DFT results

Calculations on NbYO<sub>4</sub> (P2<sub>1</sub>/c) (under uniaxial strain of +1.2% in the [001] direction) with PBE yield an atomic volume of 13.4 Å^3/atom. In the lab, unstrained NbYO4 (C2/c) shows a volume of 12.22 Å³/atom (diffraction).
Calculations on BiSb (Fm-3m) with PBE yield an atomic volume of 32.7 Å^3/atom.
With LDA, we obtain for GaInTe<sub>3</sub> (Cm) an average Te-site bond length (first coordination sphere) of 2.820 Å.
Calculations on CaPbF4 (R-3m) (-2% biaxial strain in the (0001) plane) with PET-MAD-S 1.6 (machine-learned potential) yield an E(ε) − E(0) of 4.471 meV per atom and a mean in-plane stress σ<sub>∥</sub> (positive = tensile) of -2.364 GPa.
With PBE+D3(BJ), we obtain for MoHfS<sub>4</sub> (P-6m2) a formation enthalpy of -1.17 eV per atom.
Calculations on SnLa2TiO6 (R-3) with HSE06 yield a theoretical minimum direct band gap of 2.107 eV.
With PBE, we obtain for CuMg<sub>2</sub>O<sub>3</sub> (Immm) a formation enthalpy of -1.67 eV per atom.
With B3LYP, we obtain for rock-salt PbTe (Fm-3m) a theoretical E<sub>gap</sub> of 1.76 eV. Measurements on it find a band gap of 0.31 eV (cubic, 298 K).
Calculations on SnSiO<sub>4</sub> (Cmmm) (ε<sub>biax</sub> = -2% in the (001) plane) with r2SCAN yield an atomic volume of 9.6 Å^3/atom.
With PET-OMAD-S (machine-learned potential), we obtain for SnWO<sub>4</sub> (Pnna) an atomic volume of 13.6 Å^3/atom. When SnWO4 (Pnna) is measured, the volume is 13.65 Å³/atom (diffraction).
With optB88-vdW, we obtain for CrPI (P-6m2) a formation enthalpy of -0.20 eV per atom.
Calculations on FeBiSc<sub>2</sub>O<sub>6</sub> (R3) with PET-OMat-S (machine-learned potential) yield a lowest optical-branch frequency at the BZ center (negative for an imaginary mode) of 122.8 1/cm.
Calculations on MgZnO2 (R-3m) (+3% uniaxial strain along [11-20]) with r2SCAN yield a c-axis lattice parameter of 29.17 Å, a density ρ of 5.233 g/cm3, an avg. NN distance r<sub>NN</sub> of 2.086 Å, a minimum distance from O to its nearest neighbors of 2.080 Å, a longest O bond length in the first coordination shell of 2.175 Å and an average lateral strain of -0.714 %.
With PBEsol, we obtain for cubic spinel In<sub>2</sub>ZnO<sub>4</sub> a VRH shear modulus G of 60.27 GPa, an aggregate Young's modulus Y (VRH) of 159.4 GPa, an elastic stiffness c11 of 212.8 GPa, an elastic stiffness c12 of 118.6 GPa and an elastic stiffness c44 of 71.09 GPa.
With HSE06@PBE, we obtain for In8TeSSe6 (R3m) (-2% biaxial strain in the (0001) plane) a theoretical minimum direct band gap of 1.306 eV.
Calculations on Al<sub>2</sub>NbTi<sub>3</sub>C<sub>2</sub> (P-3m1) (P-3m1-type order, 17% pairs of dissimilar atoms) with PBE yield a density of states within about 0.4 eV of the Fermi energy of 0.364 states/eV per atom.
Calculations on a sheet of BiSbS3 with PBE yield an avg. NN distance r<sub>NN</sub> of 2.643 Å, a distance between the outermost atomic planes of 6.567 Å, an a of 3.969 Å, a unit-cell parameter b of 7.078 Å and an average S-site bond length (first coordination sphere) of 2.854 Å.
Calculations on PdRu<sub>3</sub>Li<sub>3</sub>O<sub>8</sub> (R-3m) (lattice fixed to that of Li<sub>3</sub>Fe<sub>3</sub>PdO<sub>8</sub>) with r2SCAN (remark: doubtful: two programs disagree under PBEsol) yield a density of states within about 0.4 eV of the Fermi energy of 0.282 states/eV per atom.
With HSE06, we obtain for orthorhombic GeSe a theoretical E<sub>gap</sub> of 1.17 eV. In the lab, it shows a band gap of 1.2 eV (optical).
With PBE, we obtain for In3P2As (C222) (+1.5% uniaxial strain along [010], other dimensions held) a theoretical E<sub>gap</sub> of 0.00 eV.
Calculations on AlBN2 (P-6m2) (at 4 GPa) with HSE06@PBE yield a theoretical minimum direct band gap of 3.480 eV.
With PET-OMAD-S (machine-learned potential), we obtain for LuYO<sub>3</sub> (P3m1) (+3.6% equibiaxial strain in (0001), other strain components zero) an E(ε) − E(0) of 44.21 meV per atom and a mean in-plane stress σ<sub>∥</sub> (positive = tensile) of 10.08 GPa.
With GFN1-xTB (tight binding), we obtain for an atomically thin sheet of Zr<sub>4</sub>S<sub>5</sub>Se<sub>3</sub> (strained +3.2% along both in-plane axes) a directional harmonic mean hole mass ⟨1/m<sub>h</sub>*⟩⁻¹ of 1.600 m_0, an E(ε) − E(0) of 16.39 meV per atom and an average in-plane stress (tensile positive) of 1.835 N/m.
With PBE, we obtain for eta2-AlCu (C2/m) (+4.5% uniaxial strain along [001], other dimensions held) a density of states within about 0.2 eV of the Fermi energy of 0.222 states/eV per atom, an E(ε) − E(0) of 15.92 meV per atom and a uniaxial normal stress (compression negative) of 7.620 GPa.
With PET-OMat-S (machine-learned potential), we obtain for Ca<sub>2</sub>OF<sub>2</sub> (Cmmm) (at 4.5 GPa) an atomic volume of 14.0 Å^3/atom.
Calculations on rock-salt ZnS (Fm-3m) with PET-OMat-S+D3(BJ) (machine-learned potential) yield an atomic volume of 15.9 Å^3/atom. In experiments on ZnS (10-layer polytype, P63mc), the volume is 19.76 Å³/atom (diffraction).
With PET-MAD-S 1.6 (machine-learned potential), we obtain for AuSbBiBr (P3m1) (at 2 GPa) an atomic volume of 27.2 Å^3/atom.
With PBE, we obtain for HfMoO5 (I4mm) a theoretical E<sub>gap</sub> of 0.84 eV.
Calculations on MoWS2Se2 (P-6m2) with GFN1-xTB (tight binding) yield a directional harmonic mean hole mass ⟨1/m<sub>h</sub>*⟩⁻¹ of 1.049 m_0.
With PBE, we obtain for NbCo2Ni (Pmm2) a density of states within about 0.2 eV of the Fermi energy of 0.899 states/eV per atom, an average electron speed at the Fermi level of 2.809 10⁵ m/s and a spin polarization P close to the Fermi level of -37.18 %.
Calculations on NbTaN<sub>2</sub> (Pmm2) (at 3 GPa) with PBEsol yield an a of 2.856 Å, a unit-cell parameter b of 2.921 Å, a c-axis lattice parameter of 5.057 Å, a density ρ of 11.88 g/cm3, an avg. NN distance r<sub>NN</sub> of 2.201 Å and a minimum distance from N to its nearest neighbors of 2.193 Å.
Calculations on SnAlCr<sub>4</sub>C<sub>2</sub> (P-6m2) (+2.4% equibiaxial strain in (0001), other strain components zero) with PBE yield a net spin moment of 0.50 μB per atom.